Simulation summary

According to HISS, tetragonal Mn₅Si₂Al (I4/mmm) (in the unit cell of Mn₅Ga₂Al) has a density of states within about 0.2 eV of the Fermi level of 0.425 states/eV per atom, a spin polarisation near the Fermi level of -39.01 % and a largest spin moment on one atom of 3.720 μB. According to DFT (PBEsol), A15 Nb3Sn (Pm-3n) (-2% biaxial strain in the (110) plane) has an energy relative to the unstrained cell of 7.371 meV/atom and a mean in-plane stress, positive in tension of -4.688 GPa. At the BLYP level, tetragonal Sn₃Pb₃Se₅Te (P4mm) shows a hole mass (harmonic mean over directions) of 0.239 m_e. At the SevenNet-0 (machine-learned potential) level, BaSrScFeO6 (F-43m) (remark: not the ground state) shows a lowest optical phonon at the zone centre (negative if imaginary) of 81.32 cm⁻¹. According to PBEsol+SOC, tetragonal Co₄AlB (I422) (magnetic configuration: parallel) has a net magnetic moment of 0.6 μB/atom. According to PBEsol+DMFT, tetragonal Ru₂NiAl₂ (I4mm) (uniaxial strain ∥ [001]: -2.4%) has a theoretical band gap of 0.0 eV. According to r2SCAN meta-GGA, rhombohedral In₂Al₃N₃P₂ (R3m) (in the unit cell of Ga₂Al₃N₃P₂) has a density of states within about 0.2 eV of the Fermi level of 0.078 states/eV per atom. At the AM05 level, tetragonal Os₄Al (I4/m) (in the unit cell of Fe₄Al) shows a density of states within about 0.2 eV of the Fermi level of 0.661 states/eV per atom. According to MACE-MPA-0 (machine-learned potential), monoclinic RuPtNi₄ (C2/m) has a bulk modulus of 221 GPa. According to DFT-LDA, hexagonal ordered YTe₀.₅S₀.₅ (P6₃/mmc) has an elastic constant C33 of 151.3 GPa, an elastic constant C44 of 81.08 GPa, a Poisson's ratio (Hill average) of 0.268, a longitudinal speed of sound in a polycrystal of 5.129 km/s, a transverse speed of sound in a polycrystal of 2.888 km/s and an elastic Debye temperature of 335.2 K. At the HSE06 hybrid DFT level, tetragonal NbAgGe₂ (P4/nmm) (remark: without LO-TO splitting) shows a highest zone-center phonon frequency of 258 cm-1. At the DFT (PBEsol) level, trigonal MgCd₃Se₂Te₂ (P3m1) shows a mean electron effective mass of 0.08 m_e. At the HSE06+D3 level, orthorhombic SiSe₂ (Ibam) shows a volume of 30 Å³/atom. Experimentally, it has a volume of 28.28 Å³/atom (diffraction). According to HSE06 hybrid DFT, monoclinic Ga₂ScAlO₆ (C2/m) (in the unit cell of Lu₂ScAlO₆) has a mean electron effective mass of 0.33 m_e. According to PET-OMat-S (machine-learned potential), Mn2Au4Zn3 (C2/m) has a lowest optical phonon at the zone centre (negative if imaginary) of 45.05 cm⁻¹. At the r2SCAN meta-GGA level, tetragonal VTl₂F₄ (I4/mmm) (-2% equibiaxial strain in (110)) shows a strain normal to the (110) plane of 2.272 %. At the HSE06 hybrid DFT level, Ba2Bi2O5 (Ima2) shows a theoretical smallest direct gap of 2.251 eV and a median energy of the optical transitions of 6.910 eV. According to DFT (PBEsol), NaLi2WO4 (I-42m) has a density of states within about 0.2 eV of the Fermi level of 0.483 states/eV per atom. According to DFT-LDA, monoclinic Cu₂PbGeS₂Se₂ (C2) (in the unit cell of Cu₂CdGeS₂Se₂) has a theoretical smallest direct gap of 1.187 eV. At the MACE-MPA-0 (machine-learned potential) level, rhombohedral Y₃C (R3̄m) (external pressure of 0.5 GPa) shows a volume of 26 Å³/atom. According to HSE06 hybrid DFT, FeSi-type CoGe (+1.5% equibiaxial strain in (111)) has a theoretical band gap of 0.0 eV. Experiment gives unstrained CoGe (P213) a band gap of 0 eV (metallic, no gap). At the DFT (PBEsol) level, MoFe3B4 (Cm) shows a net magnetic moment of 0.5 μB/atom. According to DFT (PBEsol), tetragonal NiCo₃Al₄ (P4/mmm) has an elastic constant C33 of 212.2 GPa, an elastic constant C44 of 146.3 GPa, a Poisson's ratio (Hill average) of 0.293, a longitudinal speed of sound in a polycrystal of 7.009 km/s, a transverse speed of sound in a polycrystal of 3.794 km/s and an elastic Debye temperature of 560.3 K. At the DFT-LDA level, triclinic Sn₂TiGe₃Se₁₂ (P1) (in the unit cell of Sn₂SiGe₃Se₁₂) shows a theoretical smallest direct gap of 0.890 eV. According to rev-vdW-DF2, rhombohedral Sb₂Te₃ (R3̄m) (-1.5% equibiaxial strain in (101̄0)) has a volume of 32 Å³/atom. At the MACE-MPA-0 (machine-learned potential) level, orthorhombic Na₃ClI₂ (Imm2) (remark: doubtful: it relaxed to a cell whose proportions differ from the given one's by over 8%) shows a shear modulus (Hill average) of 2.15 GPa, a Young's modulus (Hill average) of 6.10 GPa, a Poisson's ratio (Hill average) of 0.420, a longitudinal speed of sound in a polycrystal of 2.491 km/s, a transverse speed of sound in a polycrystal of 0.924 km/s and an elastic Debye temperature of 91.78 K. At the HSE06 hybrid DFT level, orthorhombic VAu₂ (Cmcm) (-0.5% equibiaxial strain in (001)) shows a net magnetic moment of 0.0 μB/atom. According to r²SCAN+SOC, Sc3HfAg4 (P4/mmm) has a density of states within about 0.4 eV of the Fermi level of 0.931 states/eV per atom. At the N12-SX level, orthorhombic Ti₂W₂Co₂NiPt (Cmmm) shows a theoretical band gap of 0.0 eV. According to PET-OMat-S (machine-learned potential), rhombohedral TiHfCN (R3m) has a volume of 11 Å³/atom. At the HSE06 hybrid DFT level, rhombohedral YCr₂AlO₆ (R3) shows a density of 5.086 g/cm³, a mean distance to the nearest neighbour of 1.965 Å, a lattice constant a of 5.123 Å, a lattice constant c of 13.61 Å and a mean distance from the Y site to its 6 nearest neighbours of 2.274 Å. According to HSE06 hybrid DFT, rhombohedral InAlO₃ (R3c) (-1.5% equibiaxial strain in (0001)) has a theoretical smallest direct gap of 4.284 eV and a hole mass (harmonic mean over directions) of 2.197 m_e.